Calculated properties

Compound & Symmetry & Theory & Remark & Largest atomic moment [μB] & Magnetisation [T] & Lead of parallel spins over the best other order [meV per magnetic atom] & expt. \\
\hline
monoclinic EuGaF5 & P21, #4 & r²SCAN+rVV10 & the magnetic order is undecided & 6.77 & 0.93 & 0.0 & - \\
orthorhombic SrFe2OSe2 & Pmmn, #59 & r2SCAN & - & 2.97 & 0.00 & -78 & ordered moment = 3.5 μB (for Fe, 10 K, neutron powder diffraction) \\